First-principles data

We ran r2SCAN-L on FeCo4 (I4/m, tetragonal) (remark: doubtful: it includes the strain energy of another functional's geometry) and found that its formation enthalpy is -0.01 eV atom⁻¹.

When Ac4CuAg3O4SeS3 (Cm, monoclinic) is calculated with MACE-MPA-0 (machine-learned potential), the formation enthalpy is -2.06 eV atom⁻¹.

When SbInO3 (R3c, rhombohedral) is calculated with DFT-PBEsol, the formation enthalpy is -1.47 eV atom⁻¹.

When InHBr (C2/m, monoclinic) is calculated with TM (remark: doubtful: it includes the strain energy of another functional's geometry), the formation enthalpy is -0.43 eV atom⁻¹.

We ran DFT-PBEsol on Cu3Al (P3m1) and found that its formation enthalpy is -0.04 eV atom⁻¹. As measured, Cu3Al (phase not stated) has a formation enthalpy of -16.8 kcal/mol (298 K).

We ran DFT-PBEsol on Ti6WO12 (R-3, rhombohedral) and found that its formation enthalpy is -2.79 eV atom⁻¹.

When a sheet of Ta2MoS5Se (Cm) (1 layer) is calculated with MS1 (remark: doubtful: it includes the strain energy of another functional's geometry), the formation enthalpy is -0.90 eV atom⁻¹.

We ran PET-OMat-S (machine-learned potential) on Ag5Se (P-62m, hexagonal) and found that its formation enthalpy is 0.01 eV atom⁻¹.

We ran rev-vdW-DF2 on Sn2GeSe6 (C2/m) and found that its formation enthalpy is -0.25 eV atom⁻¹.

We ran PET-OMat-S (machine-learned potential) on Sc9Bi3CN2 (P-3m1, trigonal) and found that its formation enthalpy is -0.89 eV atom⁻¹.

When La2PTe (R3m) is calculated with DFT-HSE06 (remark: doubtful: it includes the strain energy of another functional's geometry), the formation enthalpy is -1.84 eV atom⁻¹.

When La2Zn2SiGe (C2221, orthorhombic) is calculated with DFT-r2SCAN, the formation enthalpy is -0.72 eV atom⁻¹.

We ran DFT-r2SCAN on Zr2NiIr3 (R-3m, rhombohedral) and found that its formation enthalpy is -0.75 eV atom⁻¹.

When Ti2Ag (I4/mmm, tetragonal) is calculated with DFT-r2SCAN, the formation enthalpy is -0.06 eV atom⁻¹. Experiment gives Ti2Ag (I4/mmm) a formation enthalpy of -6.901 kJ/mol (powder, direct synthesis calorimetry).

When BaBi5 (Immm, orthorhombic) is calculated with SevenNet-0 (machine-learned potential) (remark: doubtful: it relaxed to a cell whose proportions differ from the given one's by over 8%), the formation enthalpy is -0.33 eV atom⁻¹.

When B3Si (Imma) is calculated with DFT-r2SCAN, the formation enthalpy is -0.04 eV atom⁻¹.